DFT results

β-NaFeO2-type MgN2Si, temperature: 300 / HSE06 / κ_L along the highest-κ_L direction (BTE, HSE06, 300 K): 61.08 W/(m K) / mean lattice contribution to the thermal conductivity at 300 K with all elements monoisotopic (Boltzmann equation, HSE06): 61.22 W/(m K) / fractional four-phonon scattering rate Γ_4/Γ_tot of heat-carrying phonons at 300 K from the HSE06 Boltzmann transport equation (BTE): 2.0 % / thermal-conductivity-weighted median phonon mean free path at 300 K from HSE06 BTE calculations: 215.5 nm / lattice thermal conductivity κ_a at 300 K (Boltzmann transport, HSE06 hybrid functional): 53.64 W/(m K) / κ_lat along the b axis at 300 K from the phonon Boltzmann equation in HSE06: 61.08 W/(m K); vs lab value: thermal conductivity 23 W/(m K) (polycrystal, 300 K)
tetragonal Ga4GeSb2Te in I-4, temperature: 300 / HSE06 / κ_L along the highest-κ_L direction (BTE, HSE06, 300 K): 13.50 W/(m K) / mean lattice contribution to the thermal conductivity at 300 K with all elements monoisotopic (Boltzmann equation, HSE06): 13.02 W/(m K) / fractional four-phonon scattering rate Γ_4/Γ_tot of heat-carrying phonons at 300 K from the HSE06 Boltzmann transport equation (BTE): 9.5 % / thermal-conductivity-weighted median phonon mean free path at 300 K from HSE06 BTE calculations: 127.7 nm / lattice thermal conductivity κ_a at 300 K (Boltzmann transport, HSE06 hybrid functional): 13.50 W/(m K) / κ_lat along the b axis at 300 K from the phonon Boltzmann equation in HSE06: 13.50 W/(m K)
tetragonal F4Li2Mg in P4_122, temperature: 300 / HSE06 / κ_L along the highest-κ_L direction (BTE, HSE06, 300 K): 3.99 W/(m K) / mean lattice contribution to the thermal conductivity at 300 K with all elements monoisotopic (Boltzmann equation, HSE06): 3.86 W/(m K) / fractional four-phonon scattering rate Γ_4/Γ_tot of heat-carrying phonons at 300 K from the HSE06 Boltzmann transport equation (BTE): 10.5 % / thermal-conductivity-weighted median phonon mean free path at 300 K from HSE06 BTE calculations: 20.2 nm / lattice thermal conductivity κ_a at 300 K (Boltzmann transport, HSE06 hybrid functional): 3.76 W/(m K) / κ_lat along the b axis at 300 K from the phonon Boltzmann equation in HSE06: 3.76 W/(m K)
orthorhombic AlInN2 in Pna2_1 / HSE06 / κ_L along the highest-κ_L direction (BTE, HSE06, 300 K): 56.27 W/(m K)